Computed values

1. Be2SiO4 (I-42d): hybrid DFT (HSE06) calculated direct band gap 8.13 eV [measured: Be2SiO4 (R-3): band gap 8.5 eV (single crystal, 300 K, estimate from VUV reflection and luminescence excitation spectra)]
2. rock-salt CdS (Fm-3m): hybrid DFT (HSE06) calculated band gap 1.24 eV [measured: CdS (wurtzite, P63mc): band gap 2.45 eV]
3. CsMgAuSe2 (Cccm, orthorhombic): DFT (r2SCAN) ΔHf -1.14 eV/atom
4. KAs2Te (C2/c, monoclinic): r²SCAN+rVV10 density 4.17 g cm⁻³, formation energy with respect to competing phases -5 meV per atom, cohesive energy of the solid 2.90 eV/atom
5. CsGaO2 (Ima2, orthorhombic), treated as non-magnetic: r²SCAN+U average volume per atom 17.9 A^3/atom
6. Ti2CrC3 (Immm, orthorhombic): DFT (r2SCAN) largest atomic magnetic moment 1.68 μB, net magnetization 0.00 T, magnitude of the spin polarisation P at the Fermi energy 0.0 %, energy advantage of parallel spin alignment over the best alternative arrangement -48.4 meV per magnetic atom
7. TlCdCl3 (Pnma, orthorhombic): r²SCAN+rVV10 net magnetic moment μ 0.00 Bohr magnetons per atom
8. Cs2GeF6 (Fm-3m, cubic): DFT (r2SCAN) net magnetic moment μ 0.00 Bohr magnetons per atom
9. beta-GaS (P63/mmc, hexagonal): DFT-PBE ΔHf -0.66 eV/atom [measured: formation enthalpy -210 kJ/mol, or -1.09 eV/atom (298 K, thermochemical tables)]
10. Na2LiAuO2 (Ibam): HSE06+D3 average volume per atom 12.5 A^3/atom
11. Ag7V2O2Br9 (Immm, orthorhombic): r²SCAN+U+rVV10 net magnetic moment μ 0.00 Bohr magnetons per atom
12. K3LiIrO4 (C2/c, monoclinic): DFT (r2SCAN) ΔHf -1.51 eV/atom